Calculated properties

* Zr₃Ir₂NiZnAl₂ (010) surface [No. 38], 18.3 Å film: BEEF-vdW WF 4.19 eV
* Ba2AuSb [P4/mmm]: DFT-PBEsol incompressibility 36 GPa
* ordered Mg₀.₅Zn₀.₅O [No. 122], neutral Mg monovacancy, under +0.75% of biaxial strain in the (001) plane, 32-atom cell, from the pure elements: WC (remark: doubtful: it includes the strain energy of another functional's geometry) E_form 8.45 eV
* ordered Sc₀.₄Al₀.₆N [No. 44], neutral Al monovacancy (site 1 of 2), 50-atom cell: DFT-PBEsol net spin magnetisation per cell 3 μB, maximum spin magnetic moment on a single atom 0.505 μB
* D022 niobium trialuminide (100) surface, 9.6 Å film: vdW-DF-cx WF 4.15 eV
* niobium phosphide [No. 11]: DFT (LDA) calculated band gap Eg 0.00 eV [experiment: NbP (non-centrosymmetric tetragonal, I41md): band gap 0 eV (metallic, no gap)]
* ordered ZnS₀.₁₂₅Se₀.₈₇₅ [No. 160]: DFT (r2SCAN) calculated widest band gap in the vicinity of the Fermi level 1.874 eV, calculated HOMO-LUMO gap 1.874 eV
* ScNbFeGe₂ [No. 12]: hybrid DFT (HSE06) calculated band gap Eg 0.00 eV
* PtSbAs (001) surface [No. 14], 9.4 Å film: DFT (r2SCAN) WF 4.92 eV
* VPt4 [C2/m], Mn substituting for V, 1 in 6: PET-OMat-S (machine-learned potential) substitution energy E_sub 0.88 eV
* Y₂PtZn₃ [No. 25], Cd-for-Zn substitution (next to 2 Pt and 1 Zn), 1 in 24: DFT (r2SCAN) unit-cell parameter a 3.597 Å, b-axis lattice constant 4.406 Å, lattice constant c 7.617 Å, average of the 3 shortest interatomic distances from the doping site 2.673 Å, lattice volume change on a per-atom basis 0.668 %
* Sr₂HfAlO₆ [No. 225], neutral Al monovacancy, 40-atom cell: vdW-DF electronic density of states near the Fermi level (within about 0.4 eV) 0.641 states/eV per atom
* VCuAl, (001) film, about 8 Å thick, with Au for the outermost Cu: optB86b-vdW calculated band gap Eg 0.00 eV
* Ga₅AlAs₃Sb₃ [No. 6], neutral antisite Al on the As sublattice (site 2 of 3), 24-atom cell: DFT (r2SCAN) avg. 1NN radial relaxation around the defect (+ outward, − inward) 0.007 Å, maximum displacement of a host atom from its unrelaxed position 0.063 Å
* Sn₂Cd₂PbSeTe₄ [No. 65]: DFT-PBEsol (remark: doubtful: the cell and its end members may not have kept one structure) ΔE_mix vs. I4/mmm Sn₂Pb₃SeTe₄ and I4/mmm Sn₂Cd₃SeTe₄ 12.00 meV atom⁻¹
* HfZrPtAu [No. 99]: DFT (r2SCAN) incompressibility 151 GPa
* V₄Co₅ [No. 139]: DFT-PBEsol mean atomic volume 11.1 Å³/atom
* Ti₂Sn (001) surface [No. 63], 8.9 Å film: DFT-PBEsol WF 4.27 eV
* Pb₂AsI [No. 160], neutral antisite As on the Pb sublattice (3-fold site), 28-atom cell, from the pure elements: r2SCAN+SOC (remark: doubtful: it includes the strain energy of another functional's geometry) E_form 1.17 eV
* TaW [P-1], (010) surface, 10.5 Å film: hybrid DFT (HSE06) calculated band gap Eg 0.00 eV
* CdZn₂S₃ (101̄0) surface [No. 157], 11.7 Å film: hybrid DFT (HSE06) surface energy σ 0.37 J/m2
* palladium selenite, sheet: DFT-PBEsol VBM depth below vacuum 4.80 eV
* Li₆SnSi₂F₁₈ [No. 143]: DFT-PBEsol mean atomic volume 10.5 Å³/atom
* In₂GaTeSe₂, neutral Ga monovacancy (next to 1 In and 3 Te) in a sheet, 36-atom cell: DFT-PBEsol calculated widest band gap in the vicinity of the Fermi level 1.115 eV, calculated HOMO-LUMO gap 0.000 eV